Simulation summary

| compound | space group | system | observed | theory | remark | result |
|---|---|---|---|---|---|---|
| CaF5LaOPb | P3m1 | - | - | PBE0 | - | magnetic moment 0.00 μ_B/atom |
| B8HfSbSc3SnTa | P3m1 | - | - | r²SCAN | - | mean atomic volume 12.5 A^3/atom |
| Ge7HgO48V16 | P-1 | - | - | r2SCAN+U | - | computed energy band gap 1.01 eV |
| gallium(II) telluride (GaTe) | R3m | - | GaTe (C2/m): band gap 1.8 eV (0 K) | HSE | - | computed energy band gap 0.98 eV |
| GaNdPd | Pnma | - | - | r²SCAN | - | density 8.50 g/cm3; energy relative to the most stable decomposition products -30 meV per atom; DOS(EF) 0.58 per eV per atom |
| Ni4Pd21Zr7 | P63/mmc | - | - | r²SCAN | - | compression modulus 184 GPa |
| Sr8Bi3SbTe2 | Pm | - | - | r2SCAN+rVV10 | - | compression modulus 30 GPa |
| Gd(C2H3O2)2(HCO2)·2H2O | P21/m | - | - | r2SCAN+rVV10 | the magnetic order is undecided | largest atomic magnetic moment 6.88 μ_B; spontaneous magnetization 0.35 T; magnetic energy difference ΔE = E_other − EFM (lowest-energy other order) 0.0 meV per magnetic atom |
| CuLiS4SiZn | I-4 | (211) face | - | r²SCAN | - | specific surface energy 0.61 J/m^2 |
| AcOF | R-3m | (0001) surface | - | r²SCAN | - | valence band maximum below the vacuum level 5.44 eV |
| AgAlO2 | Pna21 | interstitial He | - | r²SCAN | in a cell of 16 atoms | single-atom helium binding energy in the host -1.02 eV; relaxation volume of one He interstitial 5.1 Å^3 |
| aluminium selenide (Al2Se3) | Cc | - | - | HSE | - | magnetic moment 0.00 μ_B/atom |
| α-aluminium oxide | - | - | band gap 9.0 eV | GGA-PBEsol | - | computed energy band gap 6.03 eV |
| Ir2Sr | P63/mmc | - | - | r²SCAN | - | mean atomic volume 18.9 A^3/atom |
| In2Se2Te | I41md | - | - | r2SCAN+rVV10 | - | formation enthalpy -0.58 eV/atom |
| Ti8C7 | P-1 | - | - | r²SCAN | - | shear modulus of elasticity 181 GPa; elastic modulus 428 GPa |